First-principles data

| Crystal | Symmetry | Case | Theory | Remark | Result | experimental value |
|---|---|---|---|---|---|---|
| strontium peroxide (SrO₂) | #71 | +2% uniaxial strain parallel to [100] | LDA | - | cell volume per atom 14.5 Å3/atom | unstrained SrO2 (I4/mmm): volume = 13.76 Å³/atom (diffraction) |
| BaMgO₂ | #129 | P = 16 GPa | LDA | - | computed bandgap 2.69 eV | - |
| Sc₂InAlC | #123 | - | GGA-PBEsol | - | ΔEf -0.54 eV atom⁻¹ | - |
| RbMgTlF₄ | #107 | - | HSE | - | computed direct gap Eg,dir 5.350 eV | - |
| MgScGe2 | P4/mmm | - | MACE-MPA-0 (machine-learned potential) | without LO-TO splitting | highest optical phonon frequency at Γ 263 cm-1 | - |
| ZrCuAl | #74 | - | r²SCAN | - | a 5.159 Å; b lattice parameter 5.244 Å; c-axis lattice parameter 7.204 Å; ρ 6.194 g/cm³; avg. NN distance rNN 2.714 Å; average distance between Cu and its 6 nearest neighbours 2.576 Å | - |
| SrV₂PdO₈ | #147 | - | r²SCAN | - | ΔEf -2.18 eV atom⁻¹ | - |
| CsMg₂Cd₂P₃ | #166 | - | MACE-MPA-0 (machine-learned potential) | - | Hill-averaged shear modulus GH 20.29 GPa; polycrystalline Young's modulus (Hill) 51.45 GPa; second-order elastic constant C11 78.20 GPa; second-order elastic constant C12 39.67 GPa; second-order elastic constant C13 13.80 GPa; second-order elastic constant C33 55.28 GPa | - |
| V₄ZnSnC₂ | #187 | - | PET-MAD-S 1.6 (machine-learned potential) | without LO-TO splitting | highest optical phonon frequency at Γ 665 cm-1 | - |
| Ga2CS | P-4m2 | - | PBE0 | - | computed direct gap Eg,dir 3.451 eV | - |
| ordered Lu₂Te₁.₅S₁.₅ | #6 | - | PET-MAD-S 1.6 (machine-learned potential) | doubtful: the cell and its end members may not have kept one structure | E_mix (ref. Lu₂Te₃ and Lu₂S₃, both P21/m) 26.41 meV/atom | - |
| BaAuIn₅ | #123 | - | GGA-PBEsol | - | cell volume per atom 26.5 Å3/atom | - |
| ordered ZrS₀.₅Se₀.₅Te | #156 | +0.8% uniaxial strain parallel to [11-20] | LAK | - | DOS within ~0.2 eV of EF 0.433 states/eV per atom | - |
| ordered In₀.₅Ga₀.₅P₀.₅Sb₀.₂₅As₀.₂₅ | #3 | - | r²SCAN | - | ΔEf -0.32 eV atom⁻¹ | - |
| ordered AgGaS₁.₅Te₀.₅ | #5 | -1.5% isotropic strain within the (010) plane | HSE | - | computed bandgap 1.91 eV | - |
| Zn₂OS | #122 | - | GGA-PBEsol | - | frequency of the lowest Γ-point optical mode (negative values denote imaginary frequencies) 96.75 cm-1 | - |